PdNi3In6(11-20) surface [P3m1, #156], slab thickness = 6.6 Å
functional: HSE
remark: doubtful: it includes the strain energy of another functional's geometry
specific surface energy: 1.02 J m⁻²

Fe3WB4 [Pc, #7]
functional: r²SCAN
mass density: 9.253 g/cc
average nearest-neighbor distance: 2.000 Å
a: 4.232 Å
b lattice parameter: 4.234 Å
c-axis length: 8.190 Å
lattice angle β of the conventional cell: 105.2 deg

BeAcGeH [P3m1, #156], neutral vacancy on the hydrogen sublattice, 36-atom supercell, referenced to the pure elements
functional: r²SCAN
defect formation energy: 1.03 eV

Rh8Ni [I4/mmm]
functional: GGA-PBEsol
lowest zone-center optical phonon frequency (negative if imaginary): 147.0 cm^-1

TiCo(100) surface [Pnma, #62], slab thickness = 7.8 Å
functional: MEAM (force field)
specific surface energy: 2.66 J m⁻²

Ca4Mg [Cc, #9], neutral vacancy on the magnesium sublattice, supercell size: 30 atoms, chemical potential limit: Ca-rich
functional: r²SCAN
defect formation energy: 0.60 eV

MgRuCoGe [F-43m], (110) surface, 6.3 Å film
functional: HSE
remark: doubtful: the cells may be in different spin or electronic states, so their differences needn't come from the stated change
DOS within ~0.2 eV of EF: 0.403 states/eV per atom

MgZr5Zn4 [P4/mmm], (101) surface, 6.5 Å film
functional: r²SCAN
specific surface energy: 1.78 J m⁻²

KNi2Sb2P2 [Immm]
functional: r²SCAN
DOS within ~0.2 eV of EF: 0.409 states/eV per atom

Cu2ZnSnS4 [Pmn21]
functional: r²SCAN
heat of formation: -0.58 eV atom⁻¹
lab value: Cu2ZnSnS4 (I-4): formation enthalpy = -467.6 kJ/mol

Li2CuO2 [C2/m], Mg substituting for Li, 1 in 12
functional: r²SCAN
total magnetization of the cell: 5 μ_B
largest local magnetic moment (spin contribution): 0.582 μ_B

PdSe6I2 [P-1, #2], two-dimensional structure, 3L
functional: r2SCAN+D3(BJ)
CBM depth below vacuum: 4.77 eV